Simulation summary

| crystal | space group | case | theory | remark | result | measured |
|---|---|---|---|---|---|---|
| orthorhombic tantalum tungsten chromium phosphide TaWCr2P4 | Amm2 | - | DFT (PBEsol) | - | V/N 13.5 Å^3/atom | - |
| Heusler Co2MnSi | Fm-3m | - | DFT (PBEsol) | - | density 7.770 g/cm^3; mean nearest-neighbor separation 2.407 Å; lattice parameter along the a axis 5.558 Å; average nearest-neighbor distance at the 8-coordinate Mn site 2.407 Å | a = 5.66 Å (polycrystal, 295 K, X-ray diffraction) |
| cubic perovskite CsCdF3 | Pm-3m | -2.4% biaxial strain in the (001) plane | hybrid DFT (HSE06) | - | calculated minimum direct band gap 6.905 eV | - |
| orthorhombic cadmium zinc tin oxide CdZnSnO4 | Pmc2_1 | under 16 GPa | DFT (PBE) | - | CBM effective mass 0.18 m₀ | - |
| Ba2AuSbS4 | Pmmm | at 1.5 GPa | r²SCAN+D3(BJ) | doubtful | electronic DOS in a window of about ±0.2 eV centered on the Fermi energy 0.281 states/eV per atom | - |
| HfVO4 | Pmn21 | - | DFT (PBEsol) | - | density 7.333 g/cm^3; mean nearest-neighbor separation 1.925 Å; lattice parameter along the a axis 3.098 Å; cell length b 9.284 Å; c 4.621 Å; average nearest-neighbor distance at the 6-coordinate Hf site 2.061 Å | - |
| trigonal scandium indium gallium nitride ScIn2GaN4 | P3m1 | - | GW (G0W0@PBEsol) | - | calculated VBM–CBM gap 1.28 eV | - |
| platinum | - | - | DFT (PBEsol) | - | lattice parameter along the a axis 3.917 Å; density 21.57 g/cm^3; mean nearest-neighbor separation 2.769 Å; shortest distance between platinum and a neighbouring atom 2.769 Å | a = 3.92 Å (cubic), density = 21.5 g/cm³ (native platinum) |
| ilmenite-type calcium metastannate | - | uniaxially strained by -0.5% along [0001] | rev-vdW-DF2 | - | calculated minimum direct band gap 2.982 eV | - |
| 1T-hafnium(IV) selenide | - | - | r²SCAN+rVV10 | - | V/N 25.2 Å^3/atom | - |
| SrC2N2S2 | C2/c | -1% biaxial strain in the (001) plane | DFT (r2SCAN) | doubtful | hole effective mass m_h* harmonically averaged over directions 1.810 m₀ | - |
| orthorhombic Ti8CN3 | C222 | (001) biaxial strain, ε = +3.6% | PET-MAD-S 1.6 (machine-learned potential) | - | V/N 13.3 Å^3/atom | - |
| rhombohedral GeSnSTe | R3m | - | MACE-MPA-0 (machine-learned potential) | without LO-TO splitting | highest optical phonon frequency at Γ 199 1/cm | - |
| trigonal SnSi4C5 | P3m1 | - | TPSS | - | hole effective mass m_h* harmonically averaged over directions 0.584 m₀ | - |
| monoclinic cobalt indium arsenide Co2InAs | P2_1 | - | DFT (PBEsol) | - | density 9.184 g/cm^3; mean nearest-neighbor separation 2.362 Å; cell length b 4.724 Å; angle β between the conventional lattice vectors a and c 94.26 degrees; average nearest-neighbor distance at the 13-coordinate As site 2.763 Å | - |
| rhombohedral In2SeS | R3m | under 2 GPa | PBE+D3(BJ) | - | calculated minimum direct band gap 0.550 eV | - |
| rhombohedral Mn2PBr | R3m | - | rev-vdW-DF2 | - | V/N 19.4 Å^3/atom | - |
| In3Sc2AlN6 | P31m | - | DFT-LDA | - | CBM effective mass 0.22 m₀ | - |
| orthorhombic intermetallic PdPb4 | Ccce | uniaxially strained by -1% along [010] | DFT (PBE) | - | calculated VBM–CBM gap 0.00 eV | - |
| tetragonal scandium indium nitride Sc2InN3 | I4/mmm | -2.25% [001] uniaxial strain, lateral dimensions fixed | DFT (PBE) | - | E_strained − E_unstrained 6.560 meV per atom; tension-positive uniaxial stress -7.804 GPa | - |
| MgZn2S2Se | P3m1 | - | DFT (PBEsol) | - | lattice parameter along the a axis 3.920 Å; c 9.642 Å; density 3.859 g/cm^3; mean nearest-neighbor separation 2.355 Å | - |
| trigonal ZrMoSeSTe2 | P3m1 | - | DFT-LDA | - | calculated VBM–CBM gap 0.00 eV | - |
| orthorhombic Ca2OCl2 | Cmmm | - | DFT-LDA | - | CBM effective mass 0.80 m₀ | - |
| Ge3Sn | C2/m | +4.5% shear strain between [001] and [010] | DFT-LDA | - | electronic DOS in a window of about ±0.2 eV centered on the Fermi energy 0.095 states/eV per atom | - |